Measurements on Ag2Se (P212121) find a volume of 19.86 Å³/atom (290 K, diffraction). r²SCAN predicts that orthorhombic Ag$_2$Se (silver selenide) (space group No. 62) has a volume of 20.4 Å^3/atom.